Computed values

## vacancy-ordered double perovskite Cl₆PdRb₂
GGA-PBE results
cell volume per atom: 29.5 Å3/atom
measured: volume = 27.69 Å³/atom (diffraction)

## Bi₂Te₃ in Pnma, orthorhombic
GGA-PBE results
ΔHf: -0.19 eV/atom
measured: Bi2Te3 (R-3m): formation enthalpy = -79.21 kJ/mol, or -0.1642 eV/atom (powder, 298 K, EMF of concentration cells)

## B₂CrGeMo₄ in I4/mcm, tetragonal
r²SCAN results
crystal density: 8.88 g/cm^3
energy relative to competing phases: 4 meV/atom
atomization energy per atom: 5.60 eV/atom
DOS at the Fermi level: 0.57 per eV per atom

## BiI3 in Cmcm
GGA-PBE results
cell volume per atom: 52.4 Å3/atom
measured: BiI3 (R-3): volume = 42.23 Å³/atom (diffraction)

## CrLi₂MnS₄ in Pc, monoclinic
GGA-PBE results
ΔHf: -0.83 eV/atom

## KAg4Br5 in C2221
r2SCAN+rVV10 results
crystal density: 5.68 g/cm^3
atomization energy per atom: 2.80 eV/atom

## Br₅Fr₂I in R-3m, rhombohedral
the RPA on the volume (on PBEsol's orbitals) results
V0 (RPA): 38.60 Å3/atom

## F₆FeMnRb in F-43m, cubic
r2SCAN+U results
maximum local magnetic moment: 4.23 μB
magnetisation μ0M: 0.00 T
energy gain of the FM state over the most stable alternative spin configuration: -117 meV per magnetic atom

## Cs₃RbSi₄ in Cc, monoclinic
r²SCAN results
crystal density: 3.21 g/cm^3
energy relative to competing phases: 11 meV/atom
atomization energy per atom: 2.83 eV/atom

## I₂O₆Se in C2/c, monoclinic
r2SCAN+rVV10 results
crystal density: 4.74 g/cm^3
energy relative to competing phases: 73 meV/atom
atomization energy per atom: 2.88 eV/atom

## ClI₂Pr₃S₃ in P-3, trigonal
GGA-PBE results
crystal density: 3.82 g/cm^3
energy relative to competing phases: 22 meV/atom

## Cs2LiPO4 in Cmc21
HSE results
calculated electronic band gap: 6.11 eV

## Cl₄CrK₂ in P2₁/c, monoclinic
r2SCAN+rVV10 results
cell volume per atom: 26.8 Å3/atom

## Rb2CoH5 in Fmm2
r²SCAN results
crystal density: 2.60 g/cm^3
atomization energy per atom: 2.28 eV/atom

## BBaF₇Zn in P2₁/m, monoclinic
r2SCAN+rVV10 results
cell volume per atom: 12.6 Å3/atom

## YCCl in C2/m
r2SCAN+rVV10 results
net magnetization: 0.00 Bohr magnetons per atom

## HfZrO4 in P21
HSE results
calculated electronic band gap: 5.74 eV

## K₆Po₂Te in Immm, orthorhombic
r2SCAN+rVV10 results
net magnetization: 0.00 Bohr magnetons per atom

## Cr₂LiO₆V in R3, rhombohedral
r²SCAN results
cell volume per atom: 9.5 Å3/atom

## Ba₂CdH₆ in I4/mmm, tetragonal
HSE results
calculated electronic band gap: 2.18 eV

## HfO₄Ti in Cmmm, orthorhombic
r²SCAN results
cell volume per atom: 11.5 Å3/atom

## AlAuLiMn in F-43m, cubic, double counting: fixed, kelvin: 600
PBEsol+DMFT at 600 K with a fixed double counting results
minimum of the magnetic-ion character at the VBM and at the CBM (DMFT, 0 if gapless or if the gap is set by a wide band): 0.0 %

## KRb₂Te₄Tl in P-6m2, hexagonal
r2SCAN+rVV10 results
ΔHf: -0.80 eV/atom

## B₄SnTi₃ in P-6m2, hexagonal
r²SCAN results
shear modulus μ: 160 GPa
tensile modulus: 375 GPa